First-principles data

| Crystal | Space group | Case | Theory | Result | experimental value |
|---|---|---|---|---|---|
| cubic CaZrO3 | Pm-3m | at 2.5 GPa | DFT (PBEsol) | lattice constant a 4.081 Å; mean distance to the nearest neighbour 2.209 Å; mean distance from the Zr site to its 6 nearest neighbours 2.040 Å | CaZrO3 (Pm-3m) at ambient pressure: a = 4.02 Å (diffraction) |
| cubic In2O | Pn-3m, no. 224 | P = 2 GPa | r2SCAN meta-GGA | lattice constant a 4.983 Å; density 6.592 g/cm³; mean distance to the nearest neighbour 2.158 Å; mean distance from the In site to its 2 nearest neighbours 2.158 Å | In2O (phase not stated) at ambient pressure: density 6.99 g/cm³ |